First-principles data

compound & symmetry & case & theory & remark & result & measured \\
\hline
AlBP2 (11-20) & P3m1, no. 156 & film 13.9 angstroms in thickness & PET-OMAD-S (machine-learned potential) & - & surface energy 0.65 J/m² & - \\
WTaTe4 & P-6m2, no. 187 & neutral W(i) defect, 24-atom supercell, referenced to the pure elements & rev-vdW-DF2 & - & defect formation energy 2.52 eV & - \\
InGaAlP3 & P3m1 & (11-20) surface, 4.0 Å film & MACE-MPA-0 (machine-learned potential) & - & surface energy 0.59 J/m² & - \\
Si3N4 & - & slab model of the (0001) surface, thickness ≈ 7 Å, Sb substituted for the outermost N & LDA & - & electron affinity 4.08 eV & - \\
HgBaO2 (11-20) & R-3m, no. 166 & film 4.2 angstroms in thickness & PBE0@PBE & - & electron affinity 1.45 eV & - \\
GaIn3SbP3 & Amm2, no. 38 & - & MACE-MPA-0 (machine-learned potential) & - & shear modulus (Hill average) 26.81 GPa; Young's modulus (Hill average) 70.33 GPa; highest zone-centre vibration of the computed cell 316.5 cm⁻¹; energy of mixing from In3GaSb4 and In3GaP4 in the Amm2 structure 8.402 meV/atom; Poisson's ratio (Hill average) 0.311; Vickers hardness (empirical estimate) 4.049 GPa & - \\
ZrTiO4 & I-4m2 & (100) surface, 7.7 Å film & PBE & - & electron affinity 3.62 eV & - \\
Co9MoNb2 & R3m, no. 160 & - & PBEsol & - & density of states within about 0.4 eV of the Fermi level 0.988 states/eV per atom & - \\
Ge2SbBiSe5 & P3m1 & - & rev-vdW-DF2 & - & volume 25.6 Å³ per atom & - \\
IrRu (001) & Pmmn, no. 59 & film 4.7 angstroms in thickness & rev-vdW-DF2 & - & density of states within about 0.2 eV of the Fermi level 2.072 states/eV per atom & - \\
Ga2NP & R3m, no. 160 & - & MS2 & - & density of states within about 0.2 eV of the Fermi level 0.062 states/eV per atom & - \\
SiC (11-20) & P-6m2, no. 187 & film 6.2 angstroms in thickness & PET-OMat-S (machine-learned potential) & - & surface energy 2.06 J/m² & SiC (hexagonal, P63mc): mean surface energy 3 J/m² \\
H4SnN2F2 & C2/m, no. 12 & - & r2SCAN & doubtful: it includes the strain energy of another functional's geometry & energy of formation -1.10 eV per atom & - \\
β-Sn & I41/amd & (001) surface, 6.3 Å film & r²SCAN+rVV10 & doubtful: it includes the strain energy of another functional's geometry & surface energy 0.52 J/m² & Sn (I41/amd): mean surface energy 0.685 J/m² (in Sn vapour, wire stretching) \\
Sb2Se3 & Pnma, no. 62 & - & PET-OMAD-S+D3(BJ) (machine-learned potential) & - & volume 24.6 Å³ per atom & volume 27.09 Å³/atom (diffraction) \\
GaInSc2O6 & R3, no. 146 & neutral In(Sc) defect (site 1 of 2), supercell size: 40 atoms & r2SCAN & - & calculated widest gap near the Fermi level 3.779 eV; calculated gap between filled and empty levels 3.779 eV & - \\
LiNaCs2SiO4 & P1, no. 1 & - & PBE & - & mean distance from Na to its 4 nearest neighbours 2.284 Å & - \\
W7TaN8 & Pm, no. 6 & - & r2SCAN & - & lattice constant a 5.738 Å; lattice constant b 2.864 Å; lattice constant c 9.986 Å & - \\
Pt3SnS2Se6 & P3m1, no. 156 & neutral V(Pt) defect (site 1 of 3), supercell size: 36 atoms & optB88-vdW & doubtful & density of states within about 0.4 eV of the Fermi level 0.332 states/eV per atom & - \\
InAlO3 & P63/mmc & neutral O vacancy (3-fold site), 30-atom cell & PBEsol & - & mean outward shift of the defect site's first shell of neighbours 0.005 Å; largest shift of a host atom 0.041 Å & - \\
AlGaNP (11-20) & R3m, no. 160 & film 8.7 angstroms in thickness & PBE & - & surface energy 0.28 J/m² & - \\
PdPtFe2 & Pmmm, no. 47 & - & LDA & - & volume 12.9 Å³ per atom & - \\
MnAl2Te4 & I-42m & Pb substituting for Al, 1 in 8 & HSE06 & doubtful & largest spin moment on one atom 4.445 μB & - \\
TaNb2CN2 & Immm & (001) surface, 14.0 Å film & PBEsol & - & surface energy 2.00 J/m² & - \\